compound; space group; case; theory; computed band gap [eV]; measured
HgCd3S4; P-4m2; on the lattice of HgZn3S4; HSE06@PBE; 1.93; -
MgZrIrIn; F-43m; +3% biaxial strain in the (001) plane, other dimensions held; HSE06 hybrid DFT; 0.95; -
zinc difluoride; No. 166; -; DD-RSH-CAM; 10.20; ZnF2 (P42/mnm): band gap 7.0 eV
Mg2Hg2Se3Te; R3m; +2% biaxial strain in the (11-20) plane; HSE06 hybrid DFT; 0.68; -
C2CoN2S2; No. 12; P = 1.5 GPa; HSE06 hybrid DFT; 2.63; C2CoN2S2 (C2/m) at ambient pressure: band gap 3.2 eV (powder, diffuse reflectance)
InGa5PAs5; Pmm2; -; DFT (PBEsol); 0.35; -
Ca3InN; Pm-3m; -; HSE06 hybrid DFT; 0.00; -
GaAl3P2As2; Amm2; at 4 GPa; HSE06 hybrid DFT; 1.84; -
B2NP; No. 115; -; DFT-LDA; 1.13; -
orthorhombic-I zirconium oxide; No. 61; -; HSE06 hybrid DFT; 5.38; ZrO2 (P21/c): band gap 5.5 eV
CoCuW2P4; P-3m1; -; HSE06 hybrid DFT; 0.00; -
CdIn2N4Si; No. 121; P = 10 GPa; mBEEF; 1.02; -
cubic aluminium antimonide; -; sheared by +1.5% between the [110] and [001] axes; HSE06 hybrid DFT; 1.69; unstrained AlSb (F-43m): band gap 1.63 eV (300 K)
greenockite (cadmium(II) sulfide); -; uniaxial strain ε = -2% along [0001]; HSE06 hybrid DFT; 2.23; unstrained CdS (greenockite, P63mc): band gap 2.4 eV
GeRhZr2; No. 11; -; MS0; 0.00; -
CPSc2; No. 166; -; HSE06 hybrid DFT; 0.00; -